ordered TiGa$_{0.5}$Al$_{1.5}$ [R-3m] / DFT (PBEsol) (remark: without LO-TO splitting) / highest-frequency Γ mode without LO–TO splitting 542 cm^-1
chalcopyrite CuAlSe2 [I-42d], -2% biaxial strain in the (100) plane / DFT (r2SCAN) / static ε$_{r}$ 8.8 [lab value: unstrained CuAlSe2 (I-42d): static permittivity 8.28 (in the basal plane, polarised infrared reflectivity)]
MgZn$_{2}$S$_{3}$ [P31m] / DFT (r2SCAN) / volume per atom 20.6 Å3/atom
ordered WSe$_{1.5}$Te$_{0.5}$ [P-6m2] / SCAN+rVV10 / E$_{f}$ -0.37 eV atom⁻¹
LaLuPt$_{2}$ [Amm2] / DFT (r2SCAN) / computed energy gap 0.00 eV
YSc$_{2}$Al$_{3}$N$_{6}$ [P-3m1] / DFT (PBEsol) / volume per atom 10.2 Å3/atom
α-ThSi2-type LaSi2 [I41/amd] / MACE-MPA-0 (machine-learned potential) / volume per atom 21.4 Å3/atom
In$_{3}$Ga$_{3}$P$_{4}$Sb$_{2}$ [P3m1] / PET-MAD-S 1.6 (machine-learned potential) / wavenumber of the lowest-lying optical phonon at the Brillouin zone centre (negative if imaginary) 28.12 cm^-1